Calculations on ScAgTe2 (P3m1, #156) with DFT-PBEsol yield a V/N of 28.0 Å³ per atom.

With DFT-PBEsol, we obtain for ordered ZnS0.75Se0.25 (P-4m2, #115) a V/N of 20.0 Å³ per atom.

With DFT-PBEsol, we obtain for ordered RbLiS0.5Se0.5 (P4mm, #99) a V/N of 24.2 Å³ per atom.

With DFT-r2SCAN, we obtain for CuAu-ordered GaAlN2 (P-4m2) (at 2.5 GPa) a V/N of 10.8 Å³ per atom.

Calculations on Cu2In2STe3 (C2) with DFT-r2SCAN yield a V/N of 27.8 Å³ per atom.

With r²SCAN+rVV10, we obtain for Ti2Ge (I4/mcm) a V/N of 16.0 Å³ per atom.

With r²SCAN-L, we obtain for FeB-type HfSi (Pnma) (at 7.5 GPa) a V/N of 16.2 Å³ per atom. Experiment gives HfSi (Pnma) at ambient pressure a volume of 16.97 Å³/atom (diffraction).

With PET-OMAD-S (machine-learned potential), we obtain for Al4N3P (Pm) (+1.5% biaxial strain in the (001) plane) a V/N of 12.8 Å³ per atom.

Calculations on VS (vanadium monosulfide) (Cm, #8) with r²SCAN+rVV10 yield a V/N of 13.9 Å³ per atom. In experiments on VS (P63/mmc), the volume is 14.21 Å³/atom (diffraction).

Calculations on ZrTiC (Pmmn, #59) with DFT-PBEsol yield a V/N of 14.9 Å³ per atom.

Calculations on Al2Cu (C2/m) with DFT-PBEsol yield a V/N of 14.3 Å³ per atom. As measured, Al2Cu (I4/mcm) has a volume of 14.96 Å³/atom (diffraction).

With r²SCAN+SOC, we obtain for ordered RbAgSe0.5Te0.5 (P-6m2, #187) a V/N of 32.1 Å³ per atom.

With rVV10, we obtain for SeOF2 (seleninyl fluoride) (Pca21, #29) (external pressure of 2 GPa) a V/N of 14.4 Å³ per atom. In experiments on SeOF2 (Pca21) at ambient pressure, the volume is 16.44 Å³/atom (diffraction).

Calculations on Sc2HfCo3 (P4/mmm) with MACE-MPA-0 (machine-learned potential) yield a V/N of 15.4 Å³ per atom.

With DFT-r2SCAN, we obtain for InAl2GaAsBi3 (Pm) (at 1 GPa) a V/N of 30.5 Å³ per atom.

With SevenNet-0 (machine-learned potential), we obtain for BaSr2Sc4O9 (R-3m, #166) a V/N of 14.4 Å³ per atom.

Calculations on Ge3P2As (C2/m, #12) with DFT-PBEsol yield a V/N of 20.3 Å³ per atom.

Calculations on TaNbCo3Ag (R3m, #160) with DFT-PBEsol yield a V/N of 13.4 Å³ per atom.

With DFT-r2SCAN, we obtain for ordered Ba0.5Ca0.5AgSn (Imm2, #44) a V/N of 27.6 Å³ per atom.

With PET-OMAD-S (machine-learned potential), we obtain for ordered CdS0.5Te0.5 (Pmn21, #31) (external pressure of 1 GPa) a V/N of 28.5 Å³ per atom.

With PET-MAD-S 1.6+D3(BJ) (machine-learned potential), we obtain for AcZn2PN4 (I-42m, #121) (+0.75% isotropic strain within the (100) plane) a V/N of 12.3 Å³ per atom.

Calculations on Mg2AlNO2 (Cmc21, #36) with DFT-PBEsol yield a V/N of 11.5 Å³ per atom.

Calculations on SrNiAuCd (R3m, #160) (+3% isotropic strain within the (11-20) plane) with DFT-r2SCAN yield a V/N of 24.2 Å³ per atom.

Calculations on LiIn2AsTe2 (I-4m2) with DFT-HSE06 yield a V/N of 31.3 Å³ per atom.